We ran r2SCAN+rVV10 on monoclinic SrWO4 (P21/c) and found that its bulk modulus is 70 GPa. When SrWO4 (scheelite, I41/a) is measured, the bulk modulus is 63 GPa (powder, ADXRD in diamond-anvil cell).
We ran DFT (r2SCAN) on monoclinic MgSi16O32 (P2/m) and found that its bulk modulus is 20 GPa.
When monoclinic Mn3Ga2O8 (C2/m) is calculated with r2SCAN+U, the bulk modulus is 174 GPa.
We ran DFT (r2SCAN) on cubic Ti7WCo16Ge8 (Fm-3m) and found that its bulk modulus is 204 GPa.
When ScZr3 (P63/mmc) is calculated with r2SCAN+rVV10, the bulk modulus is 87 GPa.
We ran r2SCAN+rVV10 on CsAg2BiS3 (P21/c) and found that its bulk modulus is 33 GPa.
When orthorhombic LiTmSiO4 (Pnma) is calculated with DFT (r2SCAN), the bulk modulus is 99 GPa.
We ran DFT (PBEsol) on Mg15Hf48GeN16 (Fmm2) and found that its bulk modulus is 123 GPa.